First-principles data

Crystal; Symmetry; Case; observed; Theory; Remark; Result
orthorhombic SO2; Aea2, No. 41; -; -; r2SCAN+rVV10; -; "average phonon frequency of the S atoms 386 1/cm; average phonon frequency of the O atoms 410 1/cm"
BaAu2(SO4)4; C2/m; -; -; r²SCAN; -; calculated lowest direct energy gap with spin–orbit effects 2.36 eV
orthorhombic BiSeI; Pnma, No. 62; -; BiSeI (Pnma): highest zone-centre phonon 181 cm⁻¹ (film, Raman); r2SCAN+rVV10; without LO-TO splitting; maximum zone-center phonon frequency (no LO-TO splitting) 191 1/cm
LiNd2HO3; Immm; at 300 K; -; r²SCAN; -; "intragranular κ_lat along the a axis (grain size 100 nm) 3.9 W m⁻¹ K⁻¹; κL along b in a single 100 nm grain 3.8 W m⁻¹ K⁻¹; intragrain lattice thermal conductivity along c for a grain size of 100 nm 3.5 W m⁻¹ K⁻¹"
orthorhombic Rb3ZnBr5; Pnma, No. 62; -; -; r2SCAN+rVV10; -; "RMS atomic displacement (Br, a axis, 298 K) 0.184 Å; RMS atomic displacement (Br, b axis, 298 K) 0.182 Å; square root of the c-axis mean-square displacement (MSD) of Br at 298 K 0.186 Å"
rock-salt RbBr; Fm-3m, No. 225; free holes; -; r2SCAN + SOC; -; "thermoelectric power at 900 K and a carrier density of 1e+18 cm⁻³ 834 uV/K; thermoelectric power at 900 K and a carrier density of 1e+19 cm⁻³ 636 uV/K; thermoelectric power at 900 K and a carrier density of 1e+20 cm⁻³ 438 uV/K; thermoelectric power at 900 K and a carrier density of 1e+21 cm⁻³ 243 uV/K"
tetragonal BaGa4Sb2O12; I4/m, No. 87; -; -; HSE; -; "high-frequency dielectric constant 3.54; refractive index 1.88; linear birefringence 0.060; below-bandgap Fresnel reflectance 0.094; electronic contribution to the polarizability 25.1 Å³ per formula unit"
LuBi2O4Br; P4/mmm; at 600 K; -; r²SCAN; -; "median mean free path of heat-carrying phonons 12 nm; median group velocity of heat-carrying phonons 2.1 km/s; median phonon lifetime (heat-carrying modes) 5.9 ps"